{"compound": "MgHg2S3", "space_group": "Imm2", "method": "r2SCAN+rVV10", "V/N [Å3/atom]": 24.5}
{"compound": "BaAgP", "space_group": "P63/mmc", "method": "r²SCAN", "V/N [Å3/atom]": 26.1, "measured": "volume = 25.76 Å³/atom (diffraction)"}
{"compound": "YPt2B", "space_group": "P6222", "method": "r²SCAN", "V/N [Å3/atom]": 16.3}
{"compound": "Ti16N15", "space_group": "Im-3m", "system": "spin polarization neglected", "method": "r²SCAN", "V/N [Å3/atom]": 9.8}
{"compound": "Ag7Ga5", "space_group": "C2/m", "method": "PBEsol", "V/N [Å3/atom]": 16.5}
{"compound": "AlRu2O6", "space_group": "P42/mnm", "method": "r²SCAN", "V/N [Å3/atom]": 10.0}
{"compound": "CuCdF4", "space_group": "I4/mcm", "method": "r2SCAN+U+rVV10", "V/N [Å3/atom]": 12.0, "measured": "volume = 12.21 Å³/atom (293 K, diffraction)"}
{"compound": "PdAg24Sn7", "space_group": "Imm2", "method": "r²SCAN", "V/N [Å3/atom]": 18.5}
{"compound": "Fe3Al2Ge4", "space_group": "Cmcm", "method": "r²SCAN", "V/N [Å3/atom]": 13.9}
{"compound": "AgNO3", "space_group": "R-3c", "method": "HSE06", "V/N [Å3/atom]": 13.9, "measured": "AgNO3 (Pbca): volume = 12.97 Å³/atom (diffraction)"}
{"compound": "Cu6VWSe8", "space_group": "F-43m", "method": "r2SCAN+rVV10", "V/N [Å3/atom]": 21.5}
{"compound": "Zn2SnSiAs4", "space_group": "I-4", "method": "HSE06", "V/N [Å3/atom]": 23.5}